{"compound": "Ca3Co2O6", "space_group": "C2/c", "observed": "Ca3Co2O6 (R-3c): band gap = 1.35 eV (film, UV-visible absorption)", "method": "HSE06", "computed band gap [eV]": 2.67}
{"compound": "Be2InO2(PO4)", "space_group": "C2/c", "method": "r²SCAN", "computed band gap [eV]": 4.07}
{"compound": "BaTe2", "space_group": "C2/c", "method": "HSE06", "computed band gap [eV]": 0.98}
{"compound": "UOBr3", "space_group": "C2/m", "method": "HSE06", "computed band gap [eV]": 2.50}
{"compound": "Ba2NiTeO6", "space_group": "Fm-3m", "method": "HSE06", "computed band gap [eV]": 3.35}
{"compound": "KZn(HPO4)(H2PO4)·H2O", "space_group": "P-1", "method": "HSE06", "computed band gap [eV]": 6.52}
{"compound": "K4ZnP2", "space_group": "R-3m", "method": "HSE06", "computed band gap [eV]": 1.69}
{"compound": "Rb3AgTe2", "space_group": "R-3c", "method": "HSE06", "computed band gap [eV]": 2.78}
{"compound": "C2H8AsNO6", "space_group": "P21/c", "method": "HSE06", "computed band gap [eV]": 6.31}
{"compound": "Pd9Zn2In", "space_group": "P4/mmm", "method": "r²SCAN", "computed band gap [eV]": 0.00}
{"compound": "BaCaVO(PO4)2", "space_group": "P21/c", "method": "HSE06", "computed band gap [eV]": 4.00}
{"compound": "K3NaU2Te6", "space_group": "C2/m", "method": "HSE06", "computed band gap [eV]": 1.87}